Simulation summary

NiCo2Si6 (nickel cobalt silicide) (P-3m1, #164) by revPBE → density of states within about 0.2 eV of the Fermi level 0.232 states/eV per atom
thortveitite-type dizinc pyrophosphate by PBE → volume 11 Å³ per atom; vs experimental value: Zn2P2O7 (C2/c): volume 11.02 Å³/atom (350 K, diffraction)